{"formula": "Sn3ZnO4", "sg": "R3m", "case": "pressurized to 1 GPa", "xc": "DFT (LDA)", "volume [Å³/atom]": 15.8}
{"formula": "elpasolite Cs2LiYCl6", "sg": "Fm-3m", "case": "biaxial ε∥ = -0.5%, (110) plane", "experiment": "unstrained Cs2LiYCl6 (Fm-3m): band gap 7.5 eV (estimate from optical spectroscopy)", "xc": "HSE06@PBE", "calculated smallest direct gap [eV]": 6.540}
{"formula": "Hf2Si3C5", "sg": "P3m1", "xc": "DFT (r2SCAN)", "calculated band gap [eV]": 1.48}
{"formula": "Mn3ZnC", "sg": "Pm-3m", "xc": "LAK", "calculated band gap [eV]": 0.00}
{"formula": "RbLiSO", "sg": "P3m1", "xc": "PBEsol+D3", "calculated smallest direct gap [eV]": 0.597}
{"formula": "Nb3VC2", "sg": "P3m1", "case": "shear strain of +1.2% between the [0001] and [11-20] directions", "xc": "DFT (PBE)", "lowest optical phonon at the zone centre (negative if imaginary) [cm⁻¹]": 56.87}
{"formula": "trigonal Te", "case": "biaxial ε∥ = +1.2%, (0001) plane", "experiment": "unstrained Te (hexagonal-rhombohedral, P3121): density 6.25 g/cm³; unstrained Te (trigonal, P3121): a = 4.457, c = 5.929 Å (300 K)", "xc": "PBE+D3(BJ)", "lattice constant a [Å]": 4.367, "lattice constant c [Å]": 5.912, "density [g/cm³]": 6.510, "mean distance to the nearest neighbour [Å]": 2.910, "shortest distance from Te to its first shell of neighbours [Å]": 2.910, "longest distance from Te to its first shell of neighbours [Å]": 2.910}
{"formula": "PdPb2", "sg": "I4/mcm", "case": "at 1.5 GPa", "xc": "DFT (r2SCAN)", "density of states within about 0.2 eV of the Fermi level [states/eV per atom]": 0.469}